DFT results

zinc telluride (ZnTe) in P6422 was studied in GW (G₀W₀@r2SCAN), where its calculated E_g^dir equals 1.407 eV. As measured, ZnTe (F-43m) has a band gap of 2.26 eV.